Simulation summary

At the rev-vdW-DF2 level, SnPtS2Se2 (space group Cm) (remark: without LO-TO splitting) shows a highest zone-center phonon frequency of 301 cm⁻¹.

At the r²SCAN+SOC level, AuCuGaAl (space group Cmme) shows a volume of 15.7 Å³ per atom.

At the mTASK level, LiRhS2 (space group R-3m) shows a mean electron effective mass of 0.88 electron masses.

At the Stillinger-Weber (force field) level, ordered ZnSe0.8Te0.2 (space group I-4m2) (under biaxial strain of -1% in the (100) plane) shows an energy relative to the unstrained cell of 1.929 meV/atom and a mean in-plane stress, positive in tension of -1.314 GPa.

According to HSE06, Au2CdSiSe2STe (space group Cm) has a volume of 26.5 Å³ per atom.

According to PBEsol, Ni2CuIn (space group Pmmm) has an energy relative to the I4/mmm structure of 48.86 meV/atom, a Poisson's ratio (Hill average) of 0.353, a longitudinal speed of sound in a polycrystal of 4.950 km/s, a transverse speed of sound in a polycrystal of 2.362 km/s and an elastic Debye temperature of 338.0 K.

According to AM05, MgScZr2 (space group P4mm) has a density of states within about 0.2 eV of the Fermi level of 1.171 states/eV per atom and a mean Fermi velocity of 1.973 10⁵ m/s.

At the r2SCAN level, YIr2Al3 (space group P6/mmm) shows a volume of 17.0 Å³ per atom.

At the LDA level, AgIn2PSe2 (space group I-4m2) shows a volume of 25.7 Å³ per atom.

At the PBEsol level, Mg2Si (space group P4/nmm) shows a volume of 19.7 Å³ per atom. Measurements on Mg2Si (Fm-3m) find a volume of 21.22 Å³/atom (diffraction).

At the PET-OMat-S (machine-learned potential) level, Sr2YS3 (space group P-3m1) (remark: without LO-TO splitting) shows a highest zone-center phonon frequency of 265 cm⁻¹.

According to r²SCAN+D3(BJ), B5P2AsBi2 (space group C2) (at a pressure of 20 GPa) has a mean electronic relative permittivity of 11.38 and a long-wavelength refractive index (mean over directions) of 3.374.

At the PET-OMat-S (machine-learned potential) level, Cs2PuBrCl5 (space group Cm) shows a volume of 36.3 Å³ per atom.

At the PBEsol level, rock salt ZrN (+3% (111) biaxial strain, out-of-plane dimension fixed) shows a resistivity from phonons at 300 K (in the basal plane) of 15.18 μΩ cm, a resistivity from phonons at 300 K (along c) of 14.84 μΩ cm, an electron-phonon coupling constant λ of 0.791 and an electrons' mean free path at 300 K of 4.816 nm. In the lab, unstrained ZrN (Fm-3m) shows a resistivity of 20 μΩ cm (ceramic) and an electron–phonon coupling constant of 0.627 (by McMillan's formula from the critical temperature). In the lab, unstrained ZrN (cubic, Fm-3m) shows a resistivity of 21.1 μΩ cm.

At the MS1 level, ZnInAlSe2S2 (space group C2) shows a formation energy of -0.81 eV per atom.

At the PBEsol level, Sr2ZnCd3Ge2Si2 (space group C2) shows a density of states within about 0.2 eV of the Fermi level of 0.282 states/eV per atom.

According to r2SCAN, LiAg3TiS4 (space group P-43m) has a mean electronic relative permittivity of 5.338, a long-wavelength refractive index (mean over directions) of 2.311 and a birefringence (extraordinary less ordinary index) of 0.000.

At the HSE06 level, Ag5Al3 (space group Cmmm) (remark: doubtful: it includes the strain energy of another functional's geometry) shows a formation energy of -0.04 eV per atom.

According to r2SCAN, Al6P5As (space group P-4m2) (+1.6% [001] uniaxial strain) has an energy relative to the unstrained cell of 1.548 meV/atom and a uniaxial stress, positive in tension of 1.517 GPa.

At the TPSS level, ZrPtCoZn (space group I-4m2) (remark: doubtful: it includes the strain energy of another functional's geometry) shows a formation energy of -0.56 eV per atom.

According to HSE06, Rb2PdHg2Cl8 (space group C2/m) (+0.75% [010]/[001] shear strain) has a calculated smallest direct gap of 3.392 eV.

According to r2SCAN, TiZrTa2N4 (space group Pmm2) has a calculated band gap of 0.00 eV.

At the r2SCAN level, Li2ScAlO4 (space group I-42m) shows a volume of 10.8 Å³ per atom.

According to PBEsol, Hf4TaNbC6 (space group C2/m) has a lowest optical phonon at the zone centre (negative if imaginary) of 112.5 cm⁻¹.